PBEsol gives the point defect In(Ca) (8-fold site) in Ca₄IrO₆ (R3̄c) (substituted fraction x = 1/16) a net magnetic moment of the simulation cell (spin only) of 3 Bohr magnetons and a maximum spin magnetic moment on a single atom of 0.415 Bohr magnetons.

optPBE-vdW predicts that C₂TcU (Pnma) has an electronic DOS in a window of about ±0.4 eV centered on the Fermi energy of 1.277 states/eV per atom.

r2SCAN predicts that the neutral point defect V(Pd) in Pd₄Si₂Sr (P4₂/mnm) (28-atom host supercell) has an electronic DOS in a window of about ±0.4 eV centered on the Fermi energy of 0.436 states/eV per atom.

r2SCAN predicts that the Be₂SeTe (110) surface (I4̄2d) (film 5.7 angstroms in thickness) has a surface energy of 0.5 J/m^2.

LDA gives Hf₂NiTa (P4/mmm) (remark: doubtful: it includes the strain energy of another functional's geometry) an enthalpy of formation of -0.2 eV/atom.

r2SCAN predicts that the (100) surface of Pd7In (I4/mmm) (7.8 Å film) has a surface energy of 1.6 J/m^2.

HSE06+D3(BJ) gives TiS3 (P21/m) a calculated width of the largest electronic gap close to E_F of 1.096 eV and a calculated ε(lowest unoccupied) − ε(highest occupied) of 1.096 eV. In the lab, TiS3 (P21/m) shows a band gap of 0.9 eV (77 K, photocurrent spectroscopy).

PBEsol gives a neutral Ir vacancy (site 4 of 5) in ScHf3Ir12 (P4/mmm) (32-atom cell, from the pure elements) (remark: doubtful) a formation enthalpy of 2.5 eV.

r2SCAN predicts that the In₂PdSc (110) surface (C2/m) (film 4.5 angstroms in thickness) has a surface energy of 1.1 J/m^2.

r2SCAN predicts that the point defect Se(O) in GeOSc (P4/nmm) (substituted fraction x = 1/8) has an electronic DOS in a window of about ±0.4 eV centered on the Fermi energy of 0.211 states/eV per atom.

optB86b-vdW gives a neutral Ni interstitial in Ca2Pd3NiAs4 (P-4m2) (30-atom cell) an electronic DOS in a window of about ±0.4 eV centered on the Fermi energy of 0.492 states/eV per atom.

r²SCAN+D3(BJ) predicts that PdYZn (P6̄2m) has an enthalpy of formation of -0.8 eV/atom.

r2SCAN predicts that IrRu₄ (R3̄m) has an electronic DOS in a window of about ±0.2 eV centered on the Fermi energy of 0.966 states/eV per atom.

PBEsol predicts that BiCoCuSn (P3m1) (remark: without LO-TO splitting) has a highest-frequency Γ mode without LO–TO splitting of 231 cm^-1.

HSE06 predicts that GaIn₄N₆Sc (P3) has a calculated width of the largest electronic gap close to E_F of 1.905 eV and a calculated ε(lowest unoccupied) − ε(highest occupied) of 1.905 eV.

MACE-MPA-0 (machine-learned potential) predicts that the MoNNb (112̄0) surface (P3m1) (film 6.2 angstroms in thickness) has a surface energy of 2.1 J/m^2.

HSE06 predicts that In₃La₂SSe₅Y (P1) has an enthalpy of formation of -1.5 eV/atom.

r2SCAN predicts that Zn substituting for Ni in PtNiCu2 (I4/mmm) (1 in 8) has a length of lattice vector a of 3.664 Å, a c of 7.339 Å, an average bond length at the dopant site (12 nearest neighbors) of 2.611 Å and a relative change in volume per atom of 0.664 %.

rev-vdW-DF2 predicts that ClOYb (C2/m) has a cell volume per atom of 18 Å3/atom.

HSE06 gives the point defect Ga(Nb) in anti-NiAs-type NNb (substituted fraction x = 1/24) an electronic DOS in a window of about ±0.4 eV centered on the Fermi energy of 0.195 states/eV per atom.

r2SCAN gives the CCr₂La₂Si₂ (100) surface (I4/mmm) (film 9.9 angstroms in thickness) an E_vac − E_F of 3.0 eV.

r²SCAN+D4 gives the point defect I(Se) (3-fold site) in α-Bi₂Se₃ (substituted fraction x = 1/21) (remark: doubtful: it includes the strain energy of another functional's geometry) an energy of substitution of 0.2 eV.

PBEsol gives the Pt₇Si₂Zn (100) surface (I4/mmm) (film 3.9 angstroms in thickness) an E_vac − E_F of 5.3 eV.

WC gives the AlHPRb (112̄0) surface (P6₃mc) (film 9.9 angstroms in thickness) a calculated lowest direct band-gap energy E_dir of 1.569 eV.